Calculated properties

DFT-PBE run on stishovite (silica), (100) facet, film 10.6 angstroms in thickness finished: electron affinity χ = 3.97 eV [measured: SiO2 (amorphous): electron affinity = 0.9 eV (298 K)]
DFT (LDA) run on 1T-HfS2 in P-3m1, sheet, 3 layers finished: electron affinity χ = 5.52 eV
DFT-PBEsol run on wurtzite germanium carbide, (10-10) facet, film thickness: 8.4 Å, termination: H finished: electron affinity χ = 1.81 eV
DFT-PBEsol run on BiSb in R3m, (11-20) surface, 13.3 Å film finished: electron affinity χ = 4.27 eV
revPBE+D3(BJ) run on lautite (CuAsS) in Pnma, orthorhombic, (010) facet, film 3.8 angstroms in thickness finished: electron affinity χ = 4.83 eV
DFT-PBEsol run on monoclinic HfO2 in P21/c, (010) surface, 7.7 Å film (remark: doubtful: the cell's symmetry or starting geometry may have kept it from a lower structure) finished: electron affinity χ = 1.73 eV [measured: HfO2 (phase not stated): electron affinity = 2.7 eV]
DFT (LDA) run on TiSSe, Fe(Ti) in a sheet, 14.3% Fe substitution (remark: doubtful) finished: electron affinity χ = 6.06 eV
DFT-PBEsol run on GeSiO4 in Pmn2_1, orthorhombic, (100) facet, film 8.3 angstroms in thickness finished: electron affinity χ = 5.82 eV
DFT-PBEsol run on InGa4PSb4 in Cm, (010) surface, 8.6 Å film finished: electron affinity χ = 3.99 eV
DFT-PBEsol run on Cs3RbBr2I2 in R-3m, rhombohedral, (10-10) facet, film 4.5 angstroms in thickness finished: electron affinity χ = 2.45 eV
DFT-PBEsol run on LaSbTe in P4/nmm, (100) surface, 8.8 Å film finished: electron affinity χ = 4.35 eV
DFT-HSE06 run on HfTiO4 in Pmn21, (100) surface, 5.8 Å film finished: electron affinity χ = 2.95 eV
DFT-PBE run on Ga2AlSb3 in P3m1, trigonal, (11-20) facet, film 8.8 angstroms in thickness finished: electron affinity χ = 3.91 eV
PBE+D3(BJ) run on SnPtS4 in P2/m, monoclinic, 2D sheet, 2L finished: electron affinity χ = 4.85 eV
DFT-PBE run on wurtzite GaN in P63mc, (10-10) surface, 5.5 Å film finished: electron affinity χ = 3.76 eV [measured: electron affinity = 4.06 eV ((10-10) face, scanning tunnelling spectroscopy in vacuum)]
r2SCAN+rVV10 run on SnGeSe4 in C2/m, monoclinic, 2D sheet, 1 layer thick finished: electron affinity χ = 5.60 eV
DFT-PBEsol run on wurtzite cadmium telluride in P6_3mc, hexagonal, (10-10) facet, film 16.2 angstroms in thickness finished: electron affinity χ = 4.34 eV [measured: CdTe (F-43m): electron affinity = 4.28 eV (p-type)]
DFT-PBEsol run on MgAgAs-type ScAuSn, (110) facet, film 4.5 angstroms in thickness finished: electron affinity χ = 3.82 eV
DFT-PBEsol run on cadmium germanium nitride (CdGeN2) in P3m1, trigonal, (11-20) facet, film 9.8 angstroms in thickness finished: electron affinity χ = 4.91 eV
rev-vdW-DF2 run on cubic strontium fluoride, (111) facet, film 10.1 angstroms in thickness finished: electron affinity χ = 1.71 eV
DFT-PBE run on GaAlAsSb in P3m1, trigonal, (11-20) facet, film 6.3 angstroms in thickness finished: electron affinity χ = 4.59 eV
DFT-HSE06 run on In2GaAs3 in P3m1, trigonal, (11-20) facet, film 4.3 angstroms in thickness finished: electron affinity χ = 3.42 eV
DFT-HSE06 run on sodium iodide (NaI) in Fm-3m, cubic, (110) facet, film 11.3 angstroms in thickness finished: electron affinity χ = 2.07 eV [measured: NaI (Fm-3m): electron affinity = 1.5 eV]
DFT-r2SCAN run on Li2SnN2 in P-3m1, trigonal, (11-20) facet, film 8.1 angstroms in thickness finished: electron affinity χ = 3.50 eV
DFT (LDA) run on ilmenite-type magnesium metastannate in R-3, rhombohedral, (0001) facet, film 4.6 angstroms in thickness finished: electron affinity χ = 2.63 eV
DFT-r2SCAN run on vacancy-ordered double perovskite rubidium hexachlorotellurate, (111) facet, film 18.3 angstroms in thickness finished: electron affinity χ = 3.47 eV
DFT-PBEsol run on wurtzite MgO in P63mc, (11-20) surface, 5.0 Å film finished: electron affinity χ = 2.63 eV [measured: MgO (Fm-3m): electron affinity = 1 eV]
DFT-r2SCAN run on cubic aluminum antimonide, (110) facet, film 19.5 angstroms in thickness finished: electron affinity χ = 4.22 eV [measured: electron affinity = 3.65 eV (single crystal, (110) face, photoelectric threshold minus gap)]
HSE06@PBE run on In3Se2S in Cm, sheet, 1 layer finished: electron affinity χ = 4.10 eV
PBE0@PBE run on ZrSiC2 in P6_3mc, hexagonal, (11-20) facet, film 8.2 angstroms in thickness finished: electron affinity χ = 2.05 eV
HSE06@PBE run on HfGeO4 in Cmmm, (100) surface, 9.8 Å film finished: electron affinity χ = 6.76 eV
DFT (LDA) run on InGa2As3 in Imm2, orthorhombic, (100) facet, film 4.1 angstroms in thickness finished: electron affinity χ = 3.88 eV